Calculations on AgAlTe2 [I-42d, no. 122] (after r2SCAN+rVV10 structural relaxation) with QSGW yield a calculated minimum direct band gap of 2.71 eV. In experiments on it, the band gap is 2.35 eV. With r2SCAN+D4, we obtain for orthorhombic I a longitudinal sound speed c_l of 2.10 km/s, a shear-wave speed of 1.24 km/s and a T_D of 105 K. Measurements on it find a Debye temperature of 105 K (from measurements near half the Debye temperature). With rev-vdW-DF2, we obtain for Pb [Fm-3m, no. 225] a bulk modulus of 43 GPa. As measured, it has a bulk modulus of 45.8 GPa (cast). Calculations on Mg3Cd [P63/mmc] with HSE06 yield an enthalpy of formation of -0.07 eV atom⁻¹. Measurements on it find a formation enthalpy of -22.6 kJ/mol for Mg3Cd, or -0.0586 eV/atom (298 K). Calculations on bütschliite K2Ca(CO3)2 with r2SCAN+D4 yield a cell volume per atom of 13.5 Å^3/atom. In experiments on K2Ca(CO3)2 (R-3m), the volume is 13.76 Å³/atom (diffraction). Calculations on rutile CoF2 with vdW-DF-cx yield an elastic modulus C33 of 196 GPa, an elastic modulus C44 of 35.2 GPa and an elastic modulus C66 of 83.1 GPa. Calculations on beta-K3AlF6 [I4/m, no. 87] with MS2 yield a cell volume per atom of 15.2 Å^3/atom. With PBEsol, we obtain for antifluorite Mg2Pb an enthalpy of formation of -0.09 eV atom⁻¹. In experiments on it, the formation enthalpy is -52.72 kJ/mol.